First-principles data

rock-salt LiBr (at a pressure of 1.5 GPa) was studied in PBEsol (remark: doubtful), where its harmonic mean of the directional hole effective masses equals 0.828 m0.

Within PBE+D3(BJ), MoSeS (P-6m2) (+0.75% (0001) biaxial strain) is found to have a lattice constant a of 3.235 Å, a unit-cell edge length c of 24.75 Å, a crystallographic density Dx of 6.127 g cm⁻³, a nearest-neighbor distance averaged over all atoms of 2.459 Å, a minimum first-shell distance around Se of 2.520 Å and a longest center-to-vertex distance in the Se coordination polyhedron of 2.527 Å.

PtHfS4 (P2/m) (biaxially strained by +1.6% in the (001) plane, cell otherwise fixed) was studied in GW (G₀W₀@LDA), where its calculated Eg^dir equals 1.573 eV.

Within PBE0, GaInP2 (P3m1) (-1.5% (0001) biaxial strain) is found to have a calculated Eg^dir of 2.431 eV. Experimentally, unstrained GaInP2 (alloy, F-43m) has a band gap of 1.9 eV (295 K).